Simulation summary

HSEsol gives In2Al2PSb3 (Cm) an electron effective mass of 0.09 m_e.
r2SCAN+SOC predicts that neutral antisite Hf on the Ti sublattice (site 1 of 4) in HfTi9Ge6 (P312) (32-atom host supercell, chemical potentials taken from the elemental phases) (remark: doubtful: it includes the strain energy of another functional's geometry) has a formation energy of -0.12 eV.
HSE06 predicts that BaCoTe2O8 (C2/m) has a formation energy of -1.35 eV/atom.
PBEsol predicts that the (100) surface of PdAuAg4 (C2/m) (8.5 Å film) has a surface energy of 1.23 J/m2.
vdW-DF2 gives SrGeF6 (R-3) a calculated widest gap near the Fermi level of 6.082 eV and a calculated gap between filled and empty levels of 6.082 eV.
r²SCAN gives Ni substituting for Ti in L12 TiAl3 (Pm-3m) (25% Ni) a density of states within about 0.4 eV of the Fermi level of 0.386 states/eV per atom.
SCAN+rVV10 predicts that Al-site Zn (5-fold site) in LaCoAl6 (P4/mmm) (1 in every 24 substituted) has a density of states within about 0.4 eV of the Fermi level of 0.379 states/eV per atom.
HSE06 gives Lu substituting for Ba in Ba2LaRuO6 (P-1) (25% Lu) (remark: not the ground state) a calculated gap between filled and empty levels of 1.312 eV and a net spin moment of the cell of 5 μB.
HSE06 predicts that a (11-20)-oriented La4Te3S surface (R-3m) (4.4 Å thick film) (remark: doubtful: it includes the strain energy of another functional's geometry) has a surface energy of 0.74 J/m2.
PBEsol predicts that S substituting for F (site 3 of 3) in UOF4 (R3m) (1 in 24) has a calculated widest gap near the Fermi level of 0.782 eV and a calculated gap between filled and empty levels of 0.782 eV.
PBEsol gives a neutral missing Se atom in Pb4S3Se (P-1) (32-atom host supercell, chemical potentials taken from the elemental phases) (remark: doubtful) a formation energy of 1.99 eV.
r²SCAN predicts that neutral antisite As on the In sublattice in InGa3As4 (Pmm2) (32-atom host supercell, chemical potentials taken from the elemental phases) has a formation energy of 2.09 eV.
PBEsol gives InGaAl8As4Sb6 (Pm) a shear modulus (Hill average) of 29.03 GPa, a Young's modulus (Hill average) of 74.40 GPa, a highest zone-centre vibration of the computed cell of 357.2 cm⁻¹, an energy of mixing from InAl4As2Sb3 and GaAl4As2Sb3 in the R3m structure of 0.615 meV/atom, a Poisson's ratio (Hill average) of 0.282 and a Vickers hardness (empirical estimate) of 4.383 GPa.
MS-B86bl gives a (101)-oriented Sc3CoCu2 surface (P4/mmm) (9.0 Å thick film) (remark: doubtful: it includes the strain energy of another functional's geometry) a surface energy of 1.77 J/m2.
BLYP predicts that TiNiAl6 (C2) (remark: doubtful: it includes the strain energy of another functional's geometry) has a formation energy of -0.29 eV/atom.
PBEsol predicts that Ge substituting for C (site 1 of 3) in B4C (Cm) (1 in 12) (remark: doubtful: the cell isn't fully relaxed) has a substitution energy of 2.13 eV.
HSE06 gives a neutral La vacancy in La2IrPt3Ga4 (P-4m2) (30-atom cell, from the pure elements) (remark: doubtful: it includes the strain energy of another functional's geometry) a formation energy of 4.55 eV.
HSE06 gives Cl-site Se (4-fold site) in RbAuCl4 (C2/c) (1 in every 24 substituted) a calculated widest gap near the Fermi level of 1.904 eV, a calculated gap between filled and empty levels of 1.904 eV, a net spin moment of the cell of 1 μB and a largest spin moment on one atom of 0.575 μB. When undoped RbAuCl4 (layered ABX4 type, monoclinic, C2/c) is measured, the optical gap is 2.37 eV (powder absorption spectroscopy).
rev-vdW-DF2 gives the (100) surface of IrRhCo2 (I-4m2) (7.2 Å film) a magnetic moment of 0.95 μB/atom.
HSE06 gives KVCl6 (F-43m) a calculated band gap of 1.98 eV.
PBEsol gives Se-site Sb (site 1 of 2) in Li2BaSiSSe3 (Cm) (1 in every 12 substituted) a substitution energy of 2.89 eV.
r2SCAN+rVV10 gives Co-site Ni in Pt2Co2SiGe (P4mm) (Ni doping level: 25%) a density of states within about 0.4 eV of the Fermi level of 0.652 states/eV per atom and a spin polarisation near the Fermi level of -4.13 %.
SCAN+rVV10 gives CdSnSb2 (I-42d) a calculated band gap of 0.00 eV.
HSE06 gives L10 CoPt (P4/mmm) a density of states within about 0.4 eV of the Fermi level of 0.441 states/eV per atom, a spin polarisation near the Fermi level of -47.64 % and a largest spin moment on one atom of 2.391 μB. As measured, it has an ordered moment of 1.7 μB (for Co, on a powder).
r2SCAN+D3(BJ) predicts that a nanosheet of ScTe3 (Cmcm) (2L) has a work function of 4.71 eV.
SevenNet-l3i5 (machine-learned potential) gives neutral interstitial O in YCuAs2 (C2/m) (32-atom host supercell, chemical potentials taken from the elemental phases) a formation energy of -1.65 eV.
OFR2 predicts that Pd8PtTe6 (Pm) (pair arrangement: intermediate) (remark: doubtful: it includes the strain energy of another functional's geometry) has an interaction energy of the pair (negative for attraction) of -0.006 eV.
HSE06 predicts that AlGa4N3As2 (P1) has a calculated band gap of 1.78 eV.
HSE06 gives Mg-site Ga in BaMgCu2 (R-3m) (1 in every 8 substituted) a substitution energy of -0.55 eV.
HSE12 gives a (010)-oriented Mg2NiGa3 surface (Cmcm) (8.5 Å thick film) (remark: doubtful) a density of states within about 0.2 eV of the Fermi level of 0.283 states/eV per atom.
r²SCAN predicts that a neutral missing Al atom (next to 6 Al, 2 Mo, 2 Nb and 2 Ti) in TiNbMoAl5 (P4/mmm) (32-site supercell) has a mean outward shift of the defect site's first shell of neighbours of -0.030 Å and a largest shift of a host atom of 0.063 Å.
PBEsol predicts that Zr substituting for Sc (site 2 of 5) in Sc2Te3 (P-1) (1 in 16) has a substitution energy of 0.87 eV.